Simulation summary

HSE06+D3(BJ) gives 2H-TaS2 (P63/mmc) (-1.5% uniaxial strain along [1-100]) a computed E_gap of 0.00 eV.
PBEsol+SOC gives Mn2FePb (P4/mmm) a magnetic moment of 2.00 μ_B/atom.
r2SCAN+SOC predicts that MgAg2SiSe4 (I-42m) has an enthalpy of formation of -0.60 eV/atom.
HISS gives Ru2Cu (I4/mmm) (fixed Ru2Pt cell) a N(E) within ~0.2 eV of EF of 0.577 states/eV per atom and a mean carrier speed at the Fermi energy of 6.300 10⁵ m/s.
GFN1-xTB (tight binding) gives Al2Ga2SbAs3 (Pmm2) (+1.5% biaxial strain in the (001) plane) a volume of 24.2 Å³ per atom.
PBEsol predicts that BaScSiF (P4/nmm) has a bulk modulus of 44 GPa.
PBEsol gives ScZrRuCu (Imm2) a volume of 16.6 Å³ per atom.
HSEsol predicts that BaSbAs (P3m1) (remark: doubtful) has a mean carrier speed at the Fermi energy of 6.047 10⁵ m/s.
As measured, Bi2Se3 (R-3m) has a volume of 28.38 Å³/atom (diffraction). r2SCANh+SOC predicts that Bi2Se3 (P21/m) has a volume of 32.0 Å³ per atom.
r2SCAN predicts that In3PSb2 (P3m1) (remark: without LO-TO splitting) has a highest phonon wavenumber at q = 0 (without LO–TO splitting) of 297 cm⁻¹.
HSE06 predicts that Ta2Nb2CN (P3m1) (biaxially strained by +2% in the (0001) plane, cell otherwise fixed) has a N(E) within ~0.2 eV of EF of 0.329 states/eV per atom, a strain energy of 20.21 meV atom⁻¹ and a direction-averaged in-plane stress σip (positive for tension) of 11.18 GPa.
r2SCAN gives Zr2AuGa (Pmm2) a N(E) within ~0.2 eV of EF of 0.635 states/eV per atom, a mean carrier speed at the Fermi energy of 3.515 10⁵ m/s, an unscreened plasma energy averaged over polarisation directions of 3.633 eV and a ρ0λ averaged over transport directions of 16.46 10⁻¹⁶ Ω m².